Computed values

crystal; symmetry; theory; result; expt.
rhombohedral SrHf4S8; #166; r²SCAN; "nearest neighbours (Hf–S) 2.54 Å; nearest neighbours (Sr–S) 2.96 Å"; -
cubic Cs4OsH6; #229; r2SCAN+rVV10; formation energy -0.2 eV/atom; -
monoclinic Pm5SmN6; #12; r²SCAN; "electron density of states mass 0.40 m_e; effective density of conduction states at 300 K 6.5e+18 per cm³; distance to the next conduction band 1.33 eV; hole mass 0.47 m_e; hole density of states mass 1.2 m_e; effective density of valence states at 300 K 3.3e+19 per cm³"; -
rhombohedral Na4Sn2Si3O12; #167; r2SCAN+SOC; "valence spin splitting 0.00 meV; valence spin splitting coefficient α 0.00 eV Å; conduction spin splitting 0.00 meV; conduction spin splitting coefficient α 0.00 eV Å"; -
tetragonal CoNi3; #123; r²SCAN; bulk modulus 222 GPa; -
tetragonal GdPt2Ge2; #129; r²SCAN; calculated band gap with spin-orbit coupling 0.00 eV; -
SrAu2InGa; P4/nmm; r²SCAN; states at Fermi level with spin-orbit coupling 0.42 per eV per atom; -
monoclinic Nb2NiSe4S2; #12; r2SCAN+rVV10; "permittivity at 633 nm (ε1) 12; permittivity at 633 nm (ε2) 10"; -
orthorhombic RhPt6Cu5; #71; r²SCAN; "interband ε2 (3 eV) 12; interband ε2 (5 eV) 4.7"; -
cubic WSi; #198; r²SCAN; "interband ε2 (0.5 eV) 91; interband ε2 (0.75 eV) 53; interband ε2 (1 eV) 27; interband ε2 (1.25 eV) 23; interband ε2 (1.5 eV) 14; interband ε2 (2 eV) 9.6"; -
tetragonal ZrAgSn2; #129; r²SCAN; states at the Fermi level 0.47 per eV per atom; -
La4Cu3MoO12; P21/m; r²SCAN; volume 15 Å³/atom; La4Cu3MoO12 (Pm): volume = 14.90 Å³/atom (153 K, diffraction)
rhombohedral HgGa4Sb4Te; #160; r2SCAN+rVV10 shifted to the HSE06 gap; "refractive index at long wavelengths 3.73; electronic permittivity 13.9; refractive index at 589 nm 4.68; birefringence at long wavelengths 0.031; birefringence at 589 nm 0.537; onset of direct absorption at 1 per μm 0.71 eV"; -
monoclinic Pt5Bi8I3; #12; r2SCAN+rVV10; "shear modulus 18.0 GPa; Young's modulus 48.3 GPa; Poisson ratio 0.34; density 11 g/cm³; hydrostatic bulk modulus 49.4 GPa; universal anisotropy index 1.6"; -
tetragonal Mg5NiAu4; #123; r²SCAN; "reflectance (450 nm) 81 %; reflectance (550 nm) 80 %; reflectance (633 nm) 80 %; reflectance (650 nm) 80 %"; -
MgHfIrPd; F-43m; r²SCAN; "plasma frequency 5.99 eV; rms Fermi velocity 7.13 ×10⁵ m/s; resistivity times mean free path 10.2 ×10⁻¹⁶ Ω m²"; -